First-principles data

At the LDA level, indium monosulfide (InS) (F-43m) shows a density of states within about 0.2 eV of the Fermi level of 0.598 states/eV per atom and a mean Fermi velocity of 4.535 10⁵ m/s. According to r2SCAN, BeZn3S4 (I-42m) has a lowest optical phonon at the zone centre (negative if imaginary) of 104.7 cm⁻¹. According to r2SCAN, Y2CS (P63/mmc) has a formation energy of -1.6 eV/atom. According to TASK, Al4S4TeSe (Cm) (biaxial ε_∥ = -3%, (100) plane) has a theoretical band gap of 1.6 eV. According to PBEsol, Na2LiAsSe4 (I-4) has a lowest optical phonon at the zone centre (negative if imaginary) of 24.95 cm⁻¹. At the HSE06 level, Ta2Nb2W4BC3 (Cm) shows a theoretical band gap of 0.0 eV. According to BEEF-vdW, Cu2CdGeSSe3 (Cm) (pressurized to 4 GPa) has a volume of 22 Å³/atom. At the LDA level, NiAs-type AlP (P63/mmc) (remark: without LO-TO splitting) shows a highest zone-center phonon of 436 cm-1. At the HISS level, Ta2MoVC4 (Pmm2) shows a theoretical band gap of 0.0 eV. According to PBEsol, HfTi3C2 (Pm) has a bulk modulus of 142 GPa. At the WC level, CsRb2As (Fm-3m) (at the lattice parameters of CsK2As) shows a theoretical band gap of 0.9 eV. Measurements on TaPd2 (Immm) find a volume of 15.36 Å³/atom (diffraction). At the MACE-MPA-0 (machine-learned potential) level, TaPd2 (Cmcm) (remark: doubtful) shows a volume of 16 Å³/atom.